DFT results

Q: What does r²SCAN give for ordered NaAlSe0.5S1.5 [C2, #5]?
A: The atomic volume is 23 A^3/atom.

In the lab, In2Te5 (C2/c) shows a volume of 35.19 Å³/atom (diffraction).
Task: estimate the r2SCAN+rVV10 result for In2Te5(II) [C2/c].
Answer: atomic volume 35 A^3/atom

Q: What does LDA give for Mn4SnC2As [P-6m2, #187] (remark: not the ground state)?
A: The lowest optical-branch frequency at the BZ center (negative for an imaginary mode) is 85.81 cm⁻¹.

Q: What does MACE-MPA-0 (machine-learned potential) give for Ce2MnRuSi2 [P-4m2, #115]?
A: The ΔEf is -0.7 eV per atom.

Task: estimate the GGA-PBEsol result for Ge6Se5 [C2/m].
Answer: ΔEf -0.1 eV per atom

Q: What does WC give for ordered In0.4Al0.6P0.2As0.8 [Imm2, #44]?
A: The me* is 0.08 m_e.

Task: estimate the GGA-PBEsol result for RaCrS2 [P4/nmm, #129] (+4.5% biaxial strain in the (001) plane, other dimensions held).
Answer: mean nearest-neighbour (NN) spacing 2.612 Å, smallest first-neighbour distance of radium 3.193 Å and longest center-to-vertex distance in the Ra coordination polyhedron 3.973 Å

Task: estimate the PET-OMAD-S (machine-learned potential) result for MgAuSb [F-43m, #216] (+1% biaxial strain in the (001) plane).
Answer: atomic volume 23 A^3/atom